DFT results

r²SCAN predicts that MnCu2Zn (No. 225) has a K_0 of 124 GPa. r2SCAN+U gives delafossite CuAlO2 (R-3m) a K_0 of 188 GPa. In experiments on it, the bulk modulus is 200 GPa (high-pressure X-ray diffraction). r2SCAN+rVV10 predicts that CsMgBi (No. 194) has a K_0 of 20 GPa. r²SCAN predicts that BaFe2Se4 (No. 87) has a K_0 of 27 GPa. r²SCAN predicts that Nb2MoGe2 (No. 127) (no spin) has a K_0 of 198 GPa. r²SCAN gives Li2CeAs2 (No. 164) a K_0 of 52 GPa. r²SCAN gives B2 YZn (Pm-3m) a K_0 of 66 GPa. Measurements on it find a bulk modulus of 64.2 GPa (single crystal, from single-crystal elastic constants). r²SCAN predicts that Zr2BAs (R-3m) has a K_0 of 144 GPa. r2SCAN+rVV10 predicts that PbFCl-type strontium fluorobromide has a K_0 of 48 GPa. Experimentally, it has a bulk modulus of 52 GPa. r²SCAN gives CoNi3Zn2Al2 (No. 123) a K_0 of 177 GPa. r²SCAN predicts that copper chromate (CuCrO4) (No. 63) has a K_0 of 82 GPa. r2SCAN+rVV10 predicts that Cs2PdF4 (I4/mmm) has a K_0 of 21 GPa. r²SCAN gives TiPt (No. 63) (no spin) a K_0 of 189 GPa. r2SCAN+rVV10 predicts that ZnSi4P4Br2 (No. 164) has a K_0 of 38 GPa. r2SCAN+rVV10 predicts that scandium(III) selenide (Sc2Se3) (No. 70) has a K_0 of 54 GPa. r²SCAN gives rock salt cadmium telluride a K_0 of 54 GPa. When it is measured, the bulk modulus is 68.7 GPa (6-coordinate, high-pressure phase).